chalcopyrite AGS (I4̄2d), +2% biaxial strain parallel to (001) / PW91 / calculated Eg^dir: 1.206 eV [experiment: unstrained AgGaS2 (chalcopyrite, I-42d): band gap 2.73 eV (300 K)]
triclinic ScInSnSiO₇ (P1) / DFT-PBEsol / CBM effective mass: 0.40 m0
Li2MgCd (P63/mmc) / DFT-PBEsol / volume per atom: 20.8 Å³/atom
monoclinic Ga₄Al₂P₃As₃ (Cm) / PBE+D3(BJ) (remark: doubtful: it includes the strain energy of another functional's geometry) / formation energy per atom: -0.38 eV atom⁻¹
rhombohedral BiSb₃SeTe₅ (R3m), under uniaxial strain of +3% in the [11̄00] direction / PBEsol0 (remark: doubtful: the step to a band edge, which was taken from another method's bands, may not hold here) / calculated Eg^dir: 0.549 eV
seifertite (silicon(IV) oxide) (Pbcn) / r2SCANh / calculated energy gap: 7.56 eV [experiment: SiO2 (phase not stated): band gap 8.6 eV]
monoclinic MgCdZn₂O₄ (Pm), under uniaxial strain of +3.6% in the [010] direction / PET-OMAD-S (machine-learned potential) / volume per atom: 12.9 Å³/atom
trigonal Ga₂NI (P3m1) / DFT-PBE (remark: doubtful: it includes the strain energy of another functional's geometry) / formation energy per atom: 0.05 eV atom⁻¹
trigonal CoAgNi (P3m1) / vdW-DF (remark: doubtful) / magnetic moment per atom: 0.00 μB/atom
orthorhombic HfZrGe₂O₈ (C222) / DFT-PBE / CBM effective mass: 0.57 m0
tetragonal GeSi₅N₈ (I4̄), +1.5% biaxial strain parallel to (001) / DFT-PBE / volume per atom: 10.2 Å³/atom
orthorhombic WMoS₄ (Pmma) / GW (G₀W₀@PBE) / calculated Eg^dir: 1.857 eV [experiment: WMoS4 (alloy, P63/mmc): smallest direct gap 1.85 eV (photoluminescence)]
tetragonal tungstic oxide (P4/nmm) / DFT-PBE / mass per unit volume: 6.712 g cm⁻³ / mean nearest-neighbour distance: 1.841 angstrom / lattice parameter a: 5.366 angstrom / lattice parameter c: 3.984 angstrom / minimum distance from W to any other atom: 1.769 angstrom [experiment: a = 5.25, c = 3.915 Å (tetragonal, above 700 °C); WO3 (P21/c): density 7.16 g/cm³ (specific gravity)]
orthorhombic Ta₂NbWMo₂ (Cmm2), -1% biaxial strain parallel to (100) / DFT-PBEsol / electronic DOS in a window of about ±0.2 eV centered on the Fermi energy: 0.651 states/eV per atom / energy relative to the unstrained structure: 4.261 meV per atom / mean in-plane stress σ∥ (positive = tensile): -4.209 GPa
monoclinic Ta₂Nb₃C₅ (C2/m) / DFT-r2SCAN / mass per unit volume: 10.39 g cm⁻³ / mean nearest-neighbour distance: 2.224 angstrom / lattice parameter a: 10.50 angstrom / b lattice parameter: 3.163 angstrom / lattice parameter c: 7.752 angstrom / β (conventional cell): 119.5 degrees
rhombohedral BaNiSe₂ (R3̄m), biaxially strained by +2% in the (0001) plane, cell otherwise fixed / DFT-PBEsol / highest spin moment of any atom: 1.137 Bohr magnetons / energy relative to the unstrained structure: 7.376 meV per atom / mean in-plane stress σ∥ (positive = tensile): 2.488 GPa